{"compound": "AlTaO4", "space_group": "No. 109", "system": "temperature: 300", "experiment": "AlTaO4 (C2/m): thermal conductivity = 3.9 W/(m K) (polycrystal, 94.5% dense, 298 K, laser flash with DSC heat capacity)", "method": "HSE06 hybrid DFT", "highest principal lattice thermal conductivity at 300 K from the Peierls–Boltzmann equation with the HSE06 hybrid functional [W/mK]": 10.87, "HSE06-BTE average κ_lat at 300 K with no isotope scattering [W/mK]": 10.79, "four-phonon scattering rate normalized to the total rate for heat-carrying phonons at 300 K (BTE at the HSE06 level) [%]": 4.8, "phonon MFP at 50% of cumulative κL at 300 K from the HSE06 Boltzmann transport equation [nm]": 43.5, "a-axis lattice thermal conductivity at 300 K (BTE, HSE06) [W/mK]": 10.87, "lattice thermal conductivity κb at 300 K from HSE06 BTE calculations [W/mK]": 10.87}